compound  space group  case  experiment  functional  remark  formation energy [eV per atom]
PbSi7  Pm  -  -  DFT (PBEsol)  doubtful: it includes the strain energy of another functional's geometry  0.2
Be3La2Sb4  P-6m2, hexagonal  -  -  PET-MAD-S 1.6 (machine-learned potential)  -  -0.4
Sn2NO  R-3m, rhombohedral  -  -  SevenNet-0 (machine-learned potential)  -  0.0
L10 NiPd  P4/mmm  -  -  LAK  doubtful: it includes the strain energy of another functional's geometry  0.0
OsIrTe4  P2/m  -  -  optB88-vdW  doubtful: it includes the strain energy of another functional's geometry  0.0
4H-SiC  -  relaxed from P63mc polymorph 2  formation enthalpy = -66.6 kJ/mol (4H)  DFT (PBE)  -  -0.3
CoNiSi4  I41/amd, tetragonal  -  -  DFT (PBEsol)  -  -0.6
Li2CoSe2  P-4m2  -  -  r2SCAN+rVV10  not the ground state; doubtful: it includes the strain energy of another functional's geometry  -0.9
Pb3ZrTi2O9  Cmmm, orthorhombic  -  -  DFT-LDA  -  -2.7
Ni3AuCu2Sn2  Pm, monoclinic  -  -  DFT (PBE)  doubtful: it includes the strain energy of another functional's geometry  0.0
CaNi2SiO6  Cc, monoclinic  -  -  PBE+U  -  -2.1
ordered Hf0.5Zr0.5N  Pmmn, orthorhombic  -  -  r2SCAN meta-GGA  -  -1.9
GaNbC2  P63mc, hexagonal  -  -  DFT (PBEsol)  -  0.4
WSTe  Pm  -  -  rev-vdW-DF2  -  -0.5
IrSi  P63mc, hexagonal  -  IrSi (Pnma): formation enthalpy = -129 kJ/mol  PET-OMAD-S (machine-learned potential)  -  0.0
PtNi6CuAl8  Pmmm  -  -  SevenNet-l3i5 (machine-learned potential)  -  -0.7